First-principles data

Ti3W5 (C2) was studied in SevenNet-l3i5 (machine-learned potential), where its volume equals 16 Å³/atom.
Within r2SCAN, CuAl (Pm-3m) (biaxially strained by +1.6% in the (001) plane) is found to have a volume of 13 Å³/atom. In the lab, unstrained CuAl (C2/m) shows a volume of 14.03 Å³/atom (diffraction).
Mg3HgO4 (Imm2) was studied in PBEsol (remark: doubtful), where its static permittivity equals 17.
Within PET-OMAD-S (machine-learned potential), InAl3N2As2 (P3m1) is found to have an energy of formation of -0.3 eV/atom.
Within HISS, Ni3AuSn2 (P6/mmm) (on the lattice of Ni3InSn2) is found to have a computed band gap of 0.0 eV.
Cu₂HfAs₂ (P-3m1) was studied in r2SCAN, where its lattice constant a equals 3.923 Å, its lattice constant c equals 6.351 Å, its density equals 8.934 g/cm³ and its mean distance to the nearest neighbour equals 2.469 Å.
HgZn₄S₅ (I-4) (biaxially strained by +1.6% in the (001) plane) was studied in r2SCAN0, where its computed band gap equals 3.4 eV.
Within LDA, Pb₂CdI₆ (P-31m) (biaxially strained by -0.75% in the (0001) plane) is found to have a computed band gap of 2.2 eV.
Within r2SCAN+D3(BJ), BeCdGe₂P₄ (I-4) is found to have a mean electron mass of 0.27 m_e.
Within HSE06, Bi₂O₂S (Pnnm) (under uniaxial strain of +1% in the [001] direction) is found to have a volume of 18 Å³/atom.
V₃AgCu (I4mm) was studied in PET-OMat-S (machine-learned potential), where its shear modulus (Hill average) equals 44.27 GPa, its Young's modulus (Hill average) equals 120.6 GPa, its elastic constant C11 equals 217.7 GPa, its elastic constant C12 equals 116.6 GPa, its elastic constant C13 equals 119.8 GPa and its elastic constant C33 equals 174.3 GPa.
InGa₄As₅ (I-4m2) was studied in HSE06, where its computed band gap equals 1.0 eV. In experiments on Ga0.8In0.2As (alloy, F-43m), the band gap is 1.13 eV (film, 300 K, direct, epitaxial single crystal on (100) GaAs, n = 1e17 to 1e18 cm-3, electroreflectance).
ScAlO₃ (R-3) was studied in HSE06, where its computed smallest direct gap equals 6.438 eV.
Within PBEsol, Rh₃Pt₆Zn₂Cd (C2/m) is found to have an energy of formation of -0.3 eV/atom.
Pt₄Si₃Ge (Pm) (under uniaxial strain of -3% in the [001] direction) was studied in r2SCAN, where its longest distance from Pt to its first shell of neighbours equals 3.023 Å and its mean transverse strain equals 1.082 %.
Within optB88-vdW, CrNiP (P-62m) is found to have a density of states within about 0.2 eV of the Fermi level of 0.753 states/eV per atom, a spin polarisation near the Fermi level of 27.92 % and a largest spin moment on one atom of 2.454 μB.